* Co₂AgCu [No. 8], neutral Co-on-Cu antisite, 36-atom host supercell, chemical potentials taken from the elemental phases: r²SCAN E_f 0.21 eV
* Ba₂HfO₄ [No. 139], (0 0 1) surface plane, 6.7 Å thick: MACE-MPA-0 (machine-learned potential) surface formation energy 0.53 J m⁻²
* La8P3NTe4 [R-3m], neutral Te interstitial, 32-atom cell, from the pure elements: r²SCAN E_f -1.47 eV
* Zr₃N [No. 167], (112̄0) surface plane, 14.0 Å thick: vdW-DF-cx (remark: doubtful: it includes the strain energy of another functional's geometry) surface formation energy 2.62 J m⁻²
* Sr₂Ca₂MgAg [No. 2]: r²SCAN ρ_calc 2.802 g/cm^3, average nearest-neighbor distance 3.173 Å, cell parameter a 6.905 Å, b 7.793 Å, length of lattice vector c 9.761 Å, average nearest-neighbor distance around Ag (CN = 8) 3.337 Å
* Mn3GaC [R-3m]: r2SCAN+rVV10 electronic density of states near the Fermi level (within about 0.4 eV) 0.487 states/eV per atom, electron spin polarization in an energy window around E_F -32.74 %, largest on-site spin moment 3.138 μ_B [experiment: Mn3GaC (Pm-3m): ordered moment = 1.54 μB (powder, for Mn, 150 K, neutron diffraction)]
* BaRuZnP, slab model of the (100) surface, ≈8-Å-thick layer with the outermost Ru substituted by Fe, indices in the ordered crystal's lattice basis: HSE06 net magnetic moment μ 0.28 μ_B/atom
* ordered W₀.₅Mo₀.₅S₁.₅Se₀.₅, As-on-S substitution (site 2 of 3) in a sheet, with 8.33% arsenic: r²SCAN vertical height h between the lowest and highest atoms 3.477 Å, average nearest-neighbor distance at the 3-coordinate dopant site 2.558 Å, change in the in-plane area per atom 1.044 %